Simulation summary

crystal, space group, functional, formation energy [eV/atom], experiment
rhombohedral boron carbide, -, HSEsol, -0.03, formation enthalpy = -17.1 kcal/mol (298 K)
rock-salt YSb, Fm-3m, r2SCAN+D4, -1.40, formation enthalpy = -50 kcal/mol (NaCl type)
Cs2AgF4, Cmce, r2SCAN+rVV10, -2.37, -
orthorhombic terbium manganite, -, BEEF-vdW, -2.71, -
In4(P2S6)3, P21/c, rev-vdW-DF2, -0.39, -
cubic antiperovskite MgNi3C, -, B3LYP, -0.14, -
monoclinic samarium niobate, -, DFT-PBE, -3.14, -
rutile (titanium dioxide), -, DFT-HSE06, -3.18, "formation enthalpy = -943.9 kJ/mol (298 K, CODATA review of thermochemical data)"